Computed values

When tetragonal zirconium cobalt germanide (ZrCoGe<sub>2</sub>) (space group No. 129) is calculated with LDA, the volume is 15.3 Å³ per atom.
We ran PBEsol on cubic CuBC<sub>4</sub>N<sub>4</sub> (space group No. 215) and found that its volume is 15.5 Å³ per atom.
When Lu2FeAs2 (space group Cmc21) is calculated with PBE, the volume is 19.6 Å³ per atom.
When tetragonal lithium cadmium scandium telluride (LiCd<sub>2</sub>ScTe<sub>4</sub>) (space group No. 121) is calculated with PET-OMAD-S (machine-learned potential), the volume is 33.3 Å³ per atom.
We ran r²SCAN on rhombohedral yttrium scandium nitride (YSc<sub>4</sub>N<sub>5</sub>) (space group No. 166) and found that its volume is 12.1 Å³ per atom.
When tetragonal Mo-Ni-Al compound MoNi<sub>5</sub>Al<sub>4</sub> (space group No. 123) (biaxially strained by +1.5% in the (001) plane) is calculated with r²SCAN, the volume is 12.0 Å³ per atom.
We ran PBEsol on tetragonal Sc-Fe-Ga compound ScFe<sub>2</sub>Ga<sub>4</sub> (space group No. 139) (at 8 GPa) and found that its volume is 13.3 Å³ per atom.
We ran PBEsol on Pt3Au8 (space group C2/m) and found that its volume is 16.4 Å³ per atom.
When tetragonal V-Mo-Co compound VMoCo<sub>8</sub> (space group No. 83) is calculated with SevenNet-0 (machine-learned potential), the volume is 11.2 Å³ per atom.
We ran r²SCAN on cubic Cs<sub>2</sub>NaCoC<sub>6</sub>N<sub>6</sub> (space group No. 225) and found that its volume is 20.0 Å³ per atom.
We ran r²SCAN on Ti5C4N (space group Immm) and found that its volume is 10.0 Å³ per atom.
When orthorhombic PbCl<sub>2</sub> is calculated with r²SCAN, the volume is 26.7 Å³ per atom. Measurements on it find a volume of 25.91 Å³/atom (diffraction).
We ran SevenNet-l3i5 (machine-learned potential) on rocksalt InN (space group No. 225) (biaxially strained by -2.4% in the (001) plane) and found that its volume is 12.7 Å³ per atom. In the lab, unstrained InN (P63mc) shows a volume of 15.39 Å³/atom (diffraction).
When orthorhombic ordered Ba<sub>0.75</sub>Sr<sub>0.25</sub>O (space group No. 38) is calculated with HSE06, the volume is 25.9 Å³ per atom.
When hexagonal gold cobalt oxide (AuCoO<sub>2</sub>) (space group No. 194) (-1.5% [0001] uniaxial strain) is calculated with r2SCAN+rVV10, the volume is 10.8 Å³ per atom.
We ran r2SCAN+D4 on triclinic C<sub>8</sub>H<sub>6</sub>F<sub>4</sub> (space group No. 2) and found that its volume is 9.3 Å³ per atom.
When monoclinic La-Ni-Al compound LaNiAl (space group No. 12) is calculated with HSE06, the volume is 20.9 Å³ per atom.
We ran r²SCAN on trigonal cesium cadmium cobalt hydride (CsCdCoH<sub>6</sub>) (space group No. 149) and found that its volume is 13.7 Å³ per atom.
We ran PBEsol on cubic Rb<sub>2</sub>NaNF<sub>6</sub> (space group No. 225) and found that its volume is 13.6 Å³ per atom.
When Ba3CaTa4Ir4 (space group I4mm) is calculated with r²SCAN, the volume is 26.8 Å³ per atom.
We ran r2SCAN+D3(BJ) on monoclinic SnH<sub>3</sub>BCl<sub>5</sub>NSi (space group No. 11) and found that its volume is 21.2 Å³ per atom.
We ran SCAN on rhombohedral Ba<sub>2</sub>AuSe<sub>2</sub>Br (space group No. 166) and found that its volume is 38.5 Å³ per atom.
We ran PBEsol on rhombohedral Mg<sub>2</sub>HfGeO<sub>6</sub> (space group No. 146) (+1.2% [0001] uniaxial strain) and found that its volume is 10.6 Å³ per atom.
We ran PET-OMat-S+D3(BJ) (machine-learned potential) on Cd3MgS3Te (space group P3m1) (at 4 GPa) and found that its volume is 24.9 Å³ per atom.